DFT results

Calculations on Na<sub>3</sub>Mn<sub>2</sub>F<sub>7</sub> (I4/mmm, No. 139) with PBE+U yield a largest spin moment on one atom of 4.640 μB.

With HSE06, we obtain for Cr<sub>2</sub>TeO<sub>6</sub> (P4<sub>2</sub>/mnm, No. 136) (remark: not the ground state) a largest spin moment on one atom of 2.895 μB. In experiments on it, the ordered moment is 2.45 μB (powder, for Cr, 4.2 K, neutron diffraction).

Calculations on VHfS<sub>4</sub> (C2/m, No. 12) with HSE06 yield a largest spin moment on one atom of 1.042 μB.

Calculations on LiCdVF6 (P-31c) with PBE+U yield a largest spin moment on one atom of 1.890 μB.

Calculations on Mn<sub>4</sub>Co<sub>4</sub>CN (P4/mmm, No. 123) with HSE06 yield a largest spin moment on one atom of 3.091 μB.

Calculations on B20 MnSi (P2<sub>1</sub>3, No. 198) with HSE06 yield a largest spin moment on one atom of 1.312 μB. Measurements on it find an ordered moment of 0.4 μB (for Mn, roughly, in the limit of 0 K).

With r2SCAN, we obtain for LiAgCo<sub>2</sub>O<sub>4</sub> (P6<sub>3</sub>/mmc, No. 194) a largest spin moment on one atom of 0.000 μB.

Calculations on rhombohedral BiFeO<sub>3</sub> (at 2.5 GPa) with mBJ yield a largest spin moment on one atom of 4.005 μB. Measurements on BiFeO3 (R3c) at ambient pressure find an ordered moment of 3.8 μB (for Fe, approximate).

Calculations on Sr<sub>2</sub>CdCr<sub>2</sub>O<sub>7</sub> (C2/c, No. 15) with r2SCAN yield a largest spin moment on one atom of 1.870 μB.

With PBE, we obtain for Na<sub>3</sub>FeO<sub>4</sub> (Pmn2<sub>1</sub>, No. 31) ((001) plane strained biaxially by +1.6%, remaining dimensions unchanged) a largest spin moment on one atom of 2.105 μB.

With PBE, we obtain for Sc<sub>2</sub>VC<sub>4</sub> (Ibam, No. 72) a largest spin moment on one atom of 0.330 μB.

With PBE+U, we obtain for Mn<sub>2</sub>BiBr (P3m1, No. 156) a largest spin moment on one atom of 4.522 μB.

With RPBE, we obtain for spinel CdCr<sub>2</sub>S<sub>4</sub> (Fd-3m, No. 227) a largest spin moment on one atom of 2.770 μB. As measured, it has an ordered moment of 3 μB (normal cubic spinel, single crystal, for Cr, 2 K, SQUID magnetometry).

Calculations on LiFePO<sub>4</sub> (R-3, No. 148) (under biaxial strain of +4.5% in the (0001) plane) with LAK (remark: not the ground state) yield a largest spin moment on one atom of 3.675 μB. Experimentally, unstrained LiFePO4 (olivine, Pnma) has an ordered moment of 3.93 μB (single crystal, for Fe, 10 K, single-crystal neutron diffraction).

With PBE+U, we obtain for LiMnIrO<sub>4</sub> (Imma, No. 74) a largest spin moment on one atom of 4.000 μB.

Calculations on Ba2MnO3 (C2/c) with r2SCAN yield a largest spin moment on one atom of 4.260 μB.

With r2SCAN, we obtain for CsCoGaF<sub>6</sub> (Imma, No. 74) a largest spin moment on one atom of 2.760 μB.

Calculations on a sheet of CoNiBr<sub>4</sub> with PBE yield a largest spin moment on one atom of 2.413 μB.

Calculations on SrNi<sub>2</sub>Ge<sub>2</sub>O<sub>8</sub> (P-3c1, No. 165) with r2SCAN yield a largest spin moment on one atom of 1.980 μB.

Calculations on CdCo3O4 (P3m1) with HSE03 (remark: not the ground state) yield a largest spin moment on one atom of 2.517 μB.

Calculations on NiPS<sub>3</sub> (C2/m, No. 12) with rev-vdW-DF2 yield a largest spin moment on one atom of 1.038 μB. Experiment gives it an ordered moment of 1.05 μB (monoclinic layered honeycomb, for Ni, quoted from earlier experiment).

With PBE+U, we obtain for sidorenkite (Na<sub>3</sub>MnCPO<sub>7</sub>) (ε_[001] = +1%, uniaxial) a largest spin moment on one atom of 4.639 μB.

Calculations on RbFeTe2 (C2/c) (+1.5% biaxial strain in the (100) plane) with r2SCAN yield a largest spin moment on one atom of 3.335 μB.

Calculations on kieserite-type H₂CoSeO₅ (under biaxial strain of -3% in the (001) plane) with PBE yield a largest spin moment on one atom of 2.593 μB, an energy relative to the unstrained cell of 8.527 meV/atom and a mean in-plane stress, positive in tension of -3.914 GPa.